DFT results

* CuTe2I (P21/c, monoclinic): r2SCAN electron band mass 1.08 mₑ
* intermetallic SrMg4Ga (Cmcm, orthorhombic): r2SCAN resistivity ρ at 300 K 18.6 uOhm cm
* Sc3MgN (scandium magnesium nitride) (Pm-3m, cubic): r²SCAN+rVV10 energy relative to competing phases -2 meV atom⁻¹
* ZrCoGa (P-62m): r2SCAN volume per atom 15.5 Å³/atom
* PrLuO3 perovskite: HSE06 (remark: 4f levels left out) theoretical band-gap energy 6.17 eV
* intermetallic Zr2Au2In (P4/mbm, tetragonal): r2SCAN volume per atom 20.6 Å³/atom
* BaAgO2 (P42/mmc), no spin: r2SCAN E_form -1.57 eV atom⁻¹
* intermetallic CaYIr4 (F-43m, cubic): r2SCAN theoretical band-gap energy 0.00 eV
* intermetallic SrZn2Al2 (I4/mmm, tetragonal): r²SCAN with the coupling to phonons γ (r2SCAN) 5.49 mJ/(mol K²)
* ZrNI (C2/c, monoclinic): r²SCAN+D4 crystal density 5.10 g/cc [measured: ZrNI (FeOCl type, Pmmn): density = 5.31 g/cm³ (X-ray density, X-ray powder diffraction)]
* CaMg2N2 (calcium magnesium nitride) (P-3m1, trigonal): r2SCAN high-frequency dielectric constant ε_∞ (r2SCAN) 5.18
* SrHfF6 (Cmme): DD-r²SCANH with spin-orbit coupling theoretical band-gap energy 12.91 eV
* intermetallic RbHg3 (P63/mmc, hexagonal): phonons alone in r²SCAN, at 300 K r2SCAN electron mean free path at 300 K 3.6 nm
* Ag2BaSe2 (silver barium selenide) (P-3m1, trigonal), start: r²SCAN: GW (G₀W₀@r²SCAN) theoretical band-gap energy 1.71 eV
* KSbF6 (P312): PBEsol volume per atom 19.6 Å³/atom
* ScAlCO (R-3m): r2SCAN volume per atom 11.6 Å³/atom [measured: volume = 11.55 Å³/atom (293 K, diffraction)]
* Sr2TiSnO6 (strontium titanium tin oxide) (P21/c, monoclinic): r2SCAN theoretical band-gap energy 3.62 eV
* intermetallic Pd4CuAl3 (Im-3m, cubic): PBEsol crystal density 8.60 g/cc, density of states at the Fermi energy 0.39 per eV per atom
* SrMgTaN3 (strontium magnesium tantalum nitride) (Cc, monoclinic): r2SCAN crystal density 5.88 g/cc, energy relative to competing phases 26 meV atom⁻¹, E_coh per atom 5.62 eV atom⁻¹
* Li2CdS2 (lithium cadmium sulfide) (P-3m1, trigonal): r²SCAN+rVV10 volume per atom 17.1 Å³/atom
* La3Th2Sn3C (lanthanum thorium tin carbide) (P63/mcm, hexagonal): r²SCAN+rVV10 E_form -0.67 eV atom⁻¹
* LaZnPO (P4/nmm, tetragonal), temperature: 300, grain: 20, mass of: O, mass: 8.0: Boltzmann equation in r²SCAN, with O's mass set to 8 r2SCAN Boltzmann-transport lattice thermal conductivity κ_lat at 300 K, averaged over x, y and z, with the mass of one element artificially changed 8.83 W/m·K, largest eigenvalue of κ_lat (r2SCAN, phonon BTE, T = 300 K, one element's mass altered) 11.33 W/m·K, κ_lat along the lowest-conductivity axis (T = 300 K, BTE, r²SCAN, mass of one atomic species changed) 3.84 W/m·K, lattice thermal conductivity anisotropy κ_max/κ_min at 300 K with one element's mass changed (BTE, r2SCAN) 2.95, mean phonon thermal conductivity of the isotopically pure crystal at 300 K from the Boltzmann transport equation in r2SCAN, with the mass of one element altered 8.98 W/m·K, mean relative phonon linewidth at 300 K (BTE, r2SCAN, one element's mass changed) 1.8 %
* BaCdCl4 (barium cadmium chloride) (I41/a, tetragonal): HSE06 theoretical band-gap energy 5.51 eV
* Li2PdBr6 (lithium palladium bromide) (P-31m, trigonal): r²SCAN+rVV10 theoretical band-gap energy 1.28 eV
* NaLiZnBr4 (sodium lithium zinc bromide) (Pc, monoclinic): r²SCAN+rVV10 lowest zone-center optical phonon frequency 32 cm⁻¹, highest optical phonon frequency for q → 0 including the nonanalytic term 352 cm⁻¹, average frequency of the IR-active modes 118 cm⁻¹
* CsAu3S2 (P-3m1): r²SCAN with spin-orbit coupling r²SCAN spin-splitting energy ΔE at the VBM 0.000 meV, r2SCAN Rashba coefficient α_R at the valence band maximum 0.00 eV Å, CBM spin splitting (r2SCAN) 0.000 meV, r2SCAN Rashba coefficient α_R at the CBM 0.00 eV Å, valley splitting energy at the top of the valence band with the r2SCAN meta-GGA 0.000 meV
* ZrGeTe4 (Cmc21): HSE06+D3 volume per atom 27.3 Å³/atom [measured: volume = 29.04 Å³/atom (150 K, diffraction)]
* Hf5N4Se4 (P2/m, monoclinic): HSE06 theoretical band-gap energy 1.00 eV
* zinc blende GaP (F-43m, cubic), temperature: 300, carriers: holes, doping: 19: r2SCAN polar optical phonon scattering rate of holes in the pure crystal at 300 K 13.3 per ps, AMSET input high-frequency relative permittivity 9.4, total (electronic + ionic) dielectric constant passed to AMSET 11.4, effective energy of the polar optical phonons 49 meV, longitudinal elastic constant supplied to AMSET 165 GPa
* BaSb2O6 (P-31m, trigonal): G₀W₀@r²SCAN G0W0-corrected r2SCAN minimum direct band gap 5.78 eV, ΔE_g (direct minus fundamental, G0W0 from r²SCAN) 0.13 eV
* LaTe2O5Cl (Amm2, orthorhombic): DD-r²SCANH with spin-orbit coupling E_g^dir − E_g (DD-r2SCANH) 0.23 eV
* NaCaSb (sodium calcium antimonide) (F-43m, cubic): r²SCAN+rVV10 theoretical band-gap energy 1.89 eV